Simulation summary

DFT (PBEsol) gives the (010) face of orthorhombic B3SbAs2 [Imm2, No. 44] (15.7-Å-thick slab) (remark: doubtful) a work function Φ of 4.80 eV.
DFT (PBE) gives the Pd_Pt defect in orthorhombic PtSn4 [Ccce, No. 68] (x_Pd = 25%) a mean dopant-site bond length (CN = 8) of 2.835 Å.
When undoped SiO2 (P42/mnm) is measured, the optical gap is 8.75 eV (single crystal, 290 K, optical absorption threshold). DFT (PBE) gives Al substituting for Si in stishovite (SiO2) [P42/mnm] (12.5% Al) a calculated widest gap in the density of states around EF of 5.110 eV and a calculated HOMO-LUMO energy gap ΔEHL of 0.000 eV.
WC gives the (10-10) surface of TaMo3N4 [P-3m1] (12.3 Å film) an average DOS within approximately ±0.2 eV of the Fermi level of 0.456 states/eV per atom.
vdW-DF-cx gives a nanosheet of 1T-SnSe2 (layer number N = 1) (remark: doubtful: it includes the strain energy of another functional's geometry) a heat of formation of -0.28 eV/atom.
AM05 predicts that the V_Cd (q = 0) defect in rhombohedral ordered Cd0.5Hg0.5S [R3m, No. 160] (28-site supercell) (remark: doubtful) has a total spin moment per cell of 0.442 μ_B and a maximum local spin moment of 0.041 μ_B.
DFT (PBEsol) gives the (100) face of alpha-MgH2 (6.7-Å-thick slab) an EA of 2.86 eV.
DFT (PBEsol) gives the Ru_Co defect (site 3 of 4) in rhombohedral ordered CoGe0.125Si0.875 [R3, No. 146] (x_Ru = 12.5%) (remark: doubtful: the moment doesn't fit the electron count, so bands are partly filled on this k-mesh) a total spin moment per cell of 0.697 μ_B and a maximum local spin moment of 0.154 μ_B.
Experimentally, GeS (orthorhombic layered, Pnma) has an ionisation energy of 5.74 eV (XPS). HSE06@PBE gives the (11-20) surface of GeS [R3m] (5.6 Å film) an ionization potential (IP) of 4.94 eV.
LAK predicts that tetragonal WTiO4 [P-42_1m, No. 113] has an average DOS within approximately ±0.4 eV of the Fermi level of 0.471 states/eV per atom.
DFT (PBE) predicts that a nanosheet of HfTaS2TeSe has a mean nearest-neighbor separation of 2.576 Å, a thickness between the outermost atoms of 3.860 Å, a cell length a of 7.198 Å, a lattice parameter b of 12.50 Å, a mean interatomic distance between selenium and its 3 nearest neighbouring atoms of 2.647 Å and a mean interatomic distance between tellurium and its 3 nearest neighbouring atoms of 2.838 Å.
hybrid DFT (HSE06) gives the (11-20) face of CuPt-ordered In0.5Al0.5P (16.2-Å-thick slab) an ionization potential (IP) of 5.80 eV.
rev-vdW-DF2 gives the V_Se (q = 0) defect in trigonal HfSeTe [P3m1, No. 156] (27-site supercell) an average DOS within approximately ±0.4 eV of the Fermi level of 0.414 states/eV per atom.
DFT (PBEsol) gives hexagonal LiBaBi [P-6m2, No. 187] a cell length a of 4.862 Å, a c-axis length of 4.784 Å, a theoretical density of 5.989 g cm⁻³, a mean nearest-neighbor separation of 3.101 Å and a minimum distance between any two atoms of 2.807 Å.
r²SCAN+D3(BJ) predicts that Bi substituting for Te (site 2 of 4) in MoSTe [Pm] (25% Bi) has a cell length a of 6.093 Å, a lattice parameter b of 3.294 Å, a c-axis length of 13.12 Å, a mean dopant-site bond length (CN = 3) of 2.854 Å and a relative change in mean atomic volume of -0.314 %.
PBEsol+D3(BJ) predicts that the P_S (q = 0) defect in rhombohedral ZnGaPS [R3m, No. 160] (28-site supercell) has a calculated widest gap in the density of states around EF of 1.829 eV and a calculated HOMO-LUMO energy gap ΔEHL of 0.000 eV.
DFT (LDA) gives the V_Cu (q = 0) defect (next to 9 Cu and 3 Pt) in rhombohedral PtCu4 [R-3m, No. 166] (35-site supercell) an average displacement of first-nearest-neighbor atoms away from the defect site of -0.018 Å and a largest host-atom relaxation distance of 0.032 Å.
DFT (r2SCAN) predicts that the (11-20) surface of GaAlBAs3 [P3m1] (9.6 Å film) has a calculated lowest direct band-gap energy E_dir of 1.128 eV.
PET-MAD-S 1.6 (machine-learned potential) predicts that tetragonal TaP [I4_1md, No. 109] has a highest zone-center phonon frequency of the computed cell of 388.9 cm^-1.
hybrid DFT (HSE06) gives the (110) face of zinc blende TiC (10.0-Å-thick slab) a calculated lowest direct band-gap energy E_dir of 1.145 eV.
DFT (r2SCAN) predicts that the Sb_Zn defect in cubic Cs2MgZnF6 [Fm-3m, No. 225] (1-in-4 replacement) has a total spin moment per cell of 0.998 μ_B and a maximum local spin moment of 0.404 μ_B.
DFT (PBEsol) predicts that the (110) surface of VTaC2 [P4/mmm] (4.4 Å film) has an average DOS within approximately ±0.2 eV of the Fermi level of 0.499 states/eV per atom.
PBE+D3(BJ) predicts that a sheet of WMoS2Se2 [Cm] (2 layers) has an energy of cleavage of 0.56 J/m^2.
DFT (r2SCAN) predicts that a film with its surfaces parallel to the (010) planes of Cu2Al3 (thickness ≈ 9 Å, indexed as {331} in the underlying cubic cell) has an average DOS within approximately ±0.2 eV of the Fermi level of 0.328 states/eV per atom.